First-principles data

Hf4AuCu (C2/m) was studied in PBE, where its cell volume per atom equals 19.7 A^3/atom.
Within r²SCAN, AlBN2 (P3m1) is found to have a computed maximum gap around the Fermi energy of 4.817 eV and a computed energy separation between the highest filled and lowest empty states of 4.817 eV.
When bulk Cd0.5Zn0.5Se (alloy, F-43m) is measured, the band gap is 2.1 eV (experimental value quoted from Adachi's 2009 compilation). a (11-20)-oriented ordered Cd0.5Zn0.5Se surface (R3m) (8.3 Å slab) was studied in HSE06@PBE, where its computed min. direct gap equals 2.481 eV.
a (11-20)-oriented ordered Mg2Si0.5Ge0.5 surface (R-3m) (9.0 Å slab) was studied in LDA (remark: doubtful: it includes the strain energy of another functional's geometry), where its surface formation energy equals 0.87 J/m^2.
A neutral Cu-on-Si antisite (10-fold site) in CoCuSi4 (R-3m) (24-atom cell, from the pure elements) was studied in LDA (remark: doubtful: it includes the strain energy of another functional's geometry), where its ΔEf equals 0.62 eV.
Within PBE+SOC, ε-Fe2N-type tungsten semicarbide is found to have a near-Fermi-level density of states (DOS, window half-width ≈ 0.4 eV) of 0.560 states/eV per atom.
W2NbVO8 (Cmm2) was studied in PBE, where its cell volume per atom equals 11.2 A^3/atom.
Within PBEsol, In on the Ge site (site 2 of 2) in a sheet of AsGeSe (sublattice concentration 1/8) is found to have a unit-cell parameter a of 5.049 Å, a cell parameter along the b axis of 10.30 Å, a thickness between the outermost atoms of 3.729 Å, an average bond length at the dopant site (4 nearest neighbors) of 2.628 Å and a per-atom area change ΔA/A0 of 1.504 %.
ordered Al0.75In0.25As (P-43m) was studied in PET-MAD-S 1.6 (machine-learned potential), where its cell volume per atom equals 24.2 A^3/atom.
Within SevenNet-0 (machine-learned potential), a (010)-oriented ordered WSi1.5Ge0.5 surface (Amm2) (9.1 Å slab) is found to have a surface formation energy of 1.06 J/m^2.
Within LDA, hcp metallic rhodium (P6_3/mmc) is found to have a near-Fermi-level density of states (DOS, window half-width ≈ 0.4 eV) of 1.703 states/eV per atom.
Within MACE-MPA-0 (machine-learned potential), α-lithium metaaluminate is found to have an elastic stiffness c44 of 64.82 GPa.
The (10-10) surface of hcp Sr (P63/mmc) (3.6 Å film) was studied in r²SCAN+D4, where its near-Fermi-level density of states (DOS, window half-width ≈ 0.2 eV) equals 1.540 states/eV per atom.
A neutral vacant N site (site 3 of 4) in ordered MgGe0.5Si0.5N2 (Pc) (pure-element reservoirs, 32-atom supercell) was studied in PBE, where its ΔEf equals 3.85 eV.
A sheet of Sb2OTe2 (C2/m) (2 layers) was studied in PBE+D3(BJ), where its electron affinity (EA) equals 4.11 eV.
Pb substituting for Ga (site 1 of 2) in GaAlN2 (P3m1) (25% Pb) was studied in r²SCAN+D3(BJ) (remark: doubtful: the moment doesn't fit the electron count, so bands are partly filled on this k-mesh), where its computed maximum gap around the Fermi energy equals 0.264 eV and its computed energy separation between the highest filled and lowest empty states equals 0.000 eV.
Within PBE, a two-dimensional crystal of HfSeTe (P3m1) (3L) (remark: doubtful) is found to have an electron work function of 4.83 eV.
CsPt3RbS4 (Fmm2) was studied in PBEsol (remark: doubtful), where its electron effective mass equals 1.00 m_0.
Within MACE-MPA-0 (machine-learned potential), a (001)-oriented CuO4Sr2 surface (I4/mmm) (18.6 Å slab) is found to have a surface formation energy of 0.50 J/m^2.
Within PBEsol, CoFeNi (Imm2) is found to have a cell volume per atom of 10.7 A^3/atom.
Within PBE, the (11-20) surface of ZnSnN2 (R3m) (6.8 Å film) is found to have a computed min. direct gap of 0.302 eV.
Within SCAN, a (111)-oriented c-elemental silicon surface (12.6-Å-thick slab passivated with hydrogen) is found to have a surface formation energy with respect to the bulk and H2 molecules of 0.112 J/m^2.
a (001)-oriented FeB-type manganese monoboride surface (4.1 Å slab) was studied in PBE (remark: doubtful), where its near-Fermi-level density of states (DOS, window half-width ≈ 0.2 eV) equals 0.406 states/eV per atom, its spin polarisation in the vicinity of the Fermi level equals 40.36 % and its largest on-site spin moment equals 3.010 μ_B.
Within PBE+D3(BJ), ordered W0.75Mo0.25S1.5Se0.5 (Cm) is found to have a unit-cell parameter a of 12.37 Å, a cell parameter along the b axis of 3.187 Å and a c of 11.03 Å.
Ag substituting for Hg in MgPtHgSi (P63mc) (1 in 8) was studied in PET-OMAD-S (machine-learned potential), where its substitution energy E_sub equals -0.48 eV.
Within MS2, Al2As3Ga (Immm) is found to have a near-Fermi-level density of states (DOS, window half-width ≈ 0.4 eV) of 0.407 states/eV per atom.
Within PBE, a neutral Ni-on-Ta antisite in TaNiSi (F-43m) (24-atom cell) is found to have a near-Fermi-level density of states (DOS, window half-width ≈ 0.4 eV) of 0.515 states/eV per atom.
a (101)-oriented strontium iron arsenide surface (I4/mmm) (7.5 Å slab) was studied in r²SCAN (remark: doubtful), where its electron work function equals 3.50 eV.
A neutral vacant In site in ordered In0.5Al0.5Sb (I-42d) (pure-element reservoirs, 32-atom supercell) was studied in PET-OMAD-S+D3(BJ) (machine-learned potential), where its ΔEf equals 2.28 eV.
a (110)-oriented ordered Sc0.5Ga0.25Al0.25N surface (P4/mmm) (6.5 Å slab) was studied in PBE, where its E_vac − E_VBM equals 3.79 eV.
Vanadium on the Pt site in PtSSe (P-3m1) (sublattice concentration 1/8) was studied in PET-OMat-S (machine-learned potential) (remark: doubtful: it includes the strain energy of another functional's geometry), where its substitution energy E_sub equals -0.50 eV.
Within PBEsol, the (111) surface of fluorite-type CoSi2 (Fm-3m) (12.3 Å film) is found to have a ⟨dNN⟩ of 2.281 Å, a distance between the top and bottom atomic planes of the slab of 10.45 Å and a min. internuclear distance of 2.265 Å.